Simulation summary

compound  space group  system  functional  result  measured
alpha-Cu3V2O8  No. 2  element: O  harmonic phonons (r2SCAN+U, with PBEsol+U's Born charges)  lowest q = 0 optical phonon wavenumber at the r2SCAN+U level (negative for an unstable mode) 76 cm^-1; ω_max(Γ) (r2SCAN+U, no LO-TO splitting) 900 cm^-1; wavenumber of the softest cell-doubling mode from r²SCAN+U (negative when imaginary) 52 cm^-1; lowest phonon frequency ω_min in r2SCAN+U (negative if imaginary, otherwise set to 0) 0 cm^-1; maximum phonon frequency (r2SCAN+U) 953 cm^-1; average phonon frequency (r2SCAN+U) 379 cm^-1  -
La3TiO  No. 221  -  r2SCAN+rVV10  ρ 6.18 g/cc; formation energy with respect to competing phases 131 meV per atom; energy of cohesion 5.20 eV per atom; Fermi-level density of states 0.71 per eV per atom  -
RhB  No. 187  -  DFT-r2SCAN  ΔE_f -0.28 eV per atom  -
Fe2TiIn (331)  No. 225  -  DFT-r2SCAN  workfunction 4.10 eV  -
Th3N4  No. 166  -  r2SCAN with independent particles and HSE06's gap, at long wavelengths  static birefringence Δn (IPA) 0.085; static refractive index in the independent-particle approximation 2.72  -
CaPt4Si2  No. 136  -  DFT-r2SCAN  calculated band gap E_g 0.00 eV  -
Mn4RuAl5 (111)  No. 47  -  DFT-r2SCAN  specific surface energy 1.79 J/m^2  -
Sc4Bi3Te  Cmmm  -  r2SCAN+rVV10  ΔE_f -0.98 eV per atom  -
Ga5As3Se3  No. 8  -  DD-r2SCANH with spin-orbit coupling  calculated band gap E_g 1.64 eV  Ga2.5As1.5Se1.5 (alloy, sphalerite, F-43m): band gap 1.6 eV (conductivity and Hall vs temperature)
ZnAlAsS  No. 31  temperature: 300, grain: 20  DFT-HSE06  κ_ph at 300 K along the most thermally conductive direction, from the BTE at the HSE06 level 17.77 W/m-K; directionally averaged lattice thermal conductivity κ_L of the isotopically pure crystal at 300 K from the HSE06 phonon BTE 17.81 W/m-K; HSE06-BTE ratio of four-phonon to total scattering for heat-conducting modes at T = 300 K 10.3 %; phonon mean free path at 50% cumulative lattice thermal conductivity at 300 K (BTE, HSE06) 226.8 nm; aa component of the lattice thermal conductivity tensor at 300 K (phonon Boltzmann equation, DFT-HSE06) 17.77 W/m-K; lattice contribution to the thermal conductivity along b at 300 K (Boltzmann transport, HSE06 hybrid functional) 16.82 W/m-K  -
Rb2TiTeS2  Cmcm  (001) surface  r2SCAN+rVV10  specific surface energy 0.33 J/m^2  -
Sm2Te3  No. 62  -  Boltzmann equation in the hybrid HSE06  ratio of coherences' conductivity κ_C to total lattice thermal conductivity at 300 K (Boltzmann equation, HSE06) 11.58 %; HSE06 average phonon linewidth-to-frequency ratio at 300 K 1.3 %  -
Mg5CdO6  No. 12  -  DFT-r2SCAN  ρ 4.56 g/cc; formation energy with respect to competing phases 55 meV per atom; energy of cohesion 4.85 eV per atom  -
Pb3Sb8  No. 166  -  DFT (LDA)  ρ 8.07 g/cc; formation energy with respect to competing phases 11 meV per atom; Fermi-level density of states 0.16 per eV per atom  -
Fe13Ti7O30  No. 1  -  r2SCAN+U  largest atom-resolved magnetic moment 3.90 μ_B; saturation magnetization 0.09 T; min(E_non-FM) − E_FM -85 meV per magnetic atom  -
Sr4V4O11  No. 12  -  r2SCAN, with HSE06's ε∞  wavenumber of the highest vibrational mode at the Brillouin zone center with TO–LO splitting 989 cm^-1  -
CsAlS2  No. 15  -  r2SCAN+rVV10 with independent particles and HSE06's gap  Abbe's number 27.5; polarization-dependent absorption edge shift 0.22 eV; ion-clamped dielectric constant within the independent-particle approximation (IPA) 3.65; photovoltaic efficiency limit for an absorber thickness of 500 nm 0.0 %; abs. coeff. (589 nm) 0.00 per μm  -
La2Sn2O7  Fd-3m  -  DFT-HSE06  static ε_r 17.2  -
LiSrAg2  No. 194  -  G0W0@r2SCAN  inelastic lifetime τ of 2 eV electrons in the G0W0 approximation 3.5 fs; electron inelastic mean free path λ at 2 eV in the G0W0 approximation 1.7 nm; electron inelastic mean free path λ at 5 eV in the G0W0 approximation 0.48 nm; G0W0 quasiparticle lifetime of holes 2 eV below the Fermi level 4.1 fs; G0W0 hole inelastic mean free path at 2 eV 2.8 nm  -
In2Te3  No. 9  -  r2SCAN+rVV10  rigidity modulus 14 GPa; E-modulus 34 GPa  -
W2Si  No. 140  -  DFT-r2SCAN  rms electron velocity at the Fermi level 5.61 10⁵ m/s; a-axis plasma energy ħω_p 4.86 eV; Drude plasma frequency for E ∥ b 4.86 eV; unscreened plasma frequency along c 6.62 eV  -
AgGaTe2  I-42d  temperature: 300  DFT-PBEsol  c-axis lattice thermal conductivity at 300 K (BTE, PBEsol) 2.47 W/m-K  thermal conductivity 1.94 W/(m K) (polycrystal, 295 K, laser flash)
Ni3PtAl4  No. 123  -  DFT-r2SCAN  unscreened plasma frequency ω_p from the r²SCAN functional 6.66 eV; r2SCAN resistivity of a square wire of width 8 nm at 300 K 20.9 uOhm cm; ρ_ph(77 K) from Ziman's resistivity formula 2.27 uOhm cm; r2SCAN Drude scattering time τ at 300 K 9.7 fs; r2SCAN phonon-limited TCR at 300 K 0.352 % per K; maximum-to-minimum directional resistivity ratio from the r²SCAN functional 1.32  -
Cu2Al2TeS3  C2  -  DFT-r2SCAN  largest eigenvalue of κ_lat (r2SCAN, phonon BTE, T = 300 K) 6.34 W/m-K  -